First-principles data

DFT (PBEsol) run on 14H-silicon carbide (remark: doubtful: the k-points may have missed a band edge, or a crossing of bands) finished: mean electron mass = 0.47 m_e; vs expt.: SiC (α, wurtzite, P63mc): electron mass 0.6 m_e
PET-OMAD-S (machine-learned potential) run on ZnGeN2 in R-3m, +1% biaxial strain in the (10-10) plane (remark: without LO-TO splitting) finished: top optical phonon = 605 cm-1; vs expt.: unstrained ZnGeN2 (Pna21): highest zone-centre phonon 785.9 cm⁻¹ (single crystal, polarized micro-Raman)
vdW-DF-cx run on NiCuZn2 in Pmmm, +2.4% biaxial strain in the (010) plane, other dimensions held finished: density of states within about 0.2 eV of the Fermi level = 0.402 states/eV per atom, mean Fermi velocity = 6.732 10⁵ m/s, energy relative to the unstrained cell = 12.42 meV/atom, mean in-plane stress, positive in tension = 6.483 GPa
GLLB-SC run on Cu2WS2Se2, 2D sheet finished: calculated band gap = 2.20 eV
DFT (r2SCAN) run on MgCd2ZnO4 in P3m1 finished: mean electron mass = 0.19 m_e
DFT (PBE) run on CdSiBi2 in P-4m2, no. 115 finished: density of states within about 0.2 eV of the Fermi level = 0.515 states/eV per atom
DFT (PBE) run on GdFePt in Imma finished: net moment = 3.06 μB/atom
DFT (LDA) run on TaWS3Se in P3m1, +2% biaxial strain in the (0001) plane finished: density of states within about 0.2 eV of the Fermi level = 0.429 states/eV per atom
PW91 run on ScH2F in P4/mmm, no. 123 (remark: without LO-TO splitting) finished: top optical phonon = 1473 cm-1
HSE06@PBE run on wurtzite magnesium oxide in P6_3mc, no. 186, under 6 GPa finished: calculated smallest direct gap = 5.245 eV; vs expt.: MgO (magnesia, Fm-3m) at ambient pressure: band gap 7.8 eV
MS2 run on NaSb in P6_3/mmc, no. 194 (remark: doubtful: it includes the strain energy of another functional's geometry) finished: energy relative to the P21/c structure = 750.0 meV/atom
optB86b-vdW run on ordered TiMoSe0.5Te3.5 in P3m1, no. 156 finished: density of states within about 0.4 eV of the Fermi level = 0.469 states/eV per atom
DFT (r2SCAN) run on Al2Pd3 in Fmmm, no. 69 finished: density of states within about 0.4 eV of the Fermi level = 0.319 states/eV per atom
SevenNet-0+D3(BJ) (machine-learned potential) run on ordered Hf0.25Zr0.25Ti0.5O2 in C2/m, no. 12, +1% equibiaxial strain in (100), other strain components zero finished: energy relative to the unstrained cell = 3.554 meV/atom, mean in-plane stress, positive in tension = 4.777 GPa
DFT (PBE) run on Sr2MnCoO6 in Fm-3m finished: lattice constant a = 7.708 Å, density = 5.586 g/cm³, mean distance to the nearest neighbour = 2.084 Å
GFN1-xTB (tight binding) run on WZ gallium arsenide, +1.5% strain along [0001], no Poisson relaxation finished: lowest optical phonon at the zone centre (negative if imaginary) = 48.77 cm⁻¹